Calculated properties

compound	space group	system	functional	remark	result	experiment
Mo3S6Se2Sn	P3m1	-	r²SCAN	-	density of states within about 0.4 eV of the Fermi level 0.056 states/eV per atom	-
BiInSn (11-20) surface	P3m1	d_slab = 3.4 Å	HSE	-	work function 4.11 eV	-
Pt2SnSr2 (010) surface	C2/c	d_slab = 8.9 Å	GGA-PBEsol	-	calculated band gap 0.00 eV	-
Al9MgSc2	P4/mmm	-	SOGGA11	-	density of states within about 0.4 eV of the Fermi level 0.372 states/eV per atom	-
Pb5SSe2Te2 (010) surface	C2/m	d_slab = 8.8 Å	HSE	-	calculated band gap 1.59 eV	-
L12 TaRh3	Pm-3m	Mg substituting for Ta, 1 in 8	GGA-PBEsol	-	substitution energy 1.59 eV	-
β-MgMoO4	-	tellurium replacing magnesium (site 2 of 2), 1 of 8 replaced	r²SCAN	-	calculated widest gap near the Fermi level 2.736 eV; calculated gap between filled and empty levels 0.586 eV	MgMoO4 (C2/m): optical gap 4.97 eV (the energy at which the edge's Urbach tails converge, from 100 to 500 K, by optical absorption, on a single crystal)
MgZrRh	P4/nmm	(100) surface, 6.5 Å film	r²SCAN	-	surface energy 1.65 J/m²	-
MgSc3Pd2	-	(110) film, about 12 Å thick, with Li for the outermost Mg	GGA-PBEsol	-	work function 3.51 eV	-
ordered Cd0.5Zn0.5O	Pna2_1	-	HLE16	-	calculated band gap 2.15 eV	-
NbTi5Si6	Immm	neutral Ti vacancy (site 2 of 3), 24-atom cell, from the pure elements	GGA-PBEsol	-	formation energy 1.99 eV	-
GaGeInTe3	P3m1	neutral tellurium monovacancy (next to 3 Ga and 3 Ge), pure-element reservoirs, 24-atom supercell	SevenNet-l3i5 (machine-learned potential)	-	formation energy 1.33 eV	-
Nb2Ta6Ti (10-10) surface	P-3m1	d_slab = 8.0 Å	rev-vdW-DF2	doubtful: it includes the strain energy of another functional's geometry	surface energy 2.80 J/m²	-
AlCsF6Hg	P312	neutral hydrogen interstitial defect, pure-element reservoirs, 27-atom supercell	GGA-PBEsol	-	formation energy 0.26 eV	-
Nb5Co5RuPt	Imm2	-	r²SCAN	-	mean distance from Co to its 13 nearest neighbours 2.799 Å	-
Ba2InSe4	P2_1/m	-	TASK	-	density of states within about 0.4 eV of the Fermi level 0.071 states/eV per atom	-